[r2SCAN meta-GGA] ZnO [R3m]: volume = 11.8 Å³ per atom [lab value: ZnO (P63mc): volume 11.90 Å³/atom (298 K, diffraction)]
[r2SCAN+SOC] BeCdSi2Bi4 [I-4] (remark: doubtful: it includes the strain energy of another functional's geometry): formation energy = 0.31 eV per atom
[rVV10] F [Cmce], at 1 GPa: computed smallest direct gap = 2.297 eV
[r2SCAN meta-GGA] AlIn4NSb4 [R3m]: density of states within about 0.2 eV of the Fermi level = 0.138 states/eV per atom
[DFT (PBEsol)] rock-salt ZrC [Fm-3m]: volume = 12.7 Å³ per atom [lab value: volume 12.98 Å³/atom (298 K, diffraction)]
[PET-OMat-S (machine-learned potential)] Mg2HfZrN4 [P2/m]: bulk modulus = 176 GPa
[r2SCAN meta-GGA] Sn2Cd3Te5 [C2/m]: lowest optical phonon at the zone centre (negative if imaginary) = 30.46 cm⁻¹
[HSEsol] Li3O [P-31m]: density of states within about 0.2 eV of the Fermi level = 0.066 states/eV per atom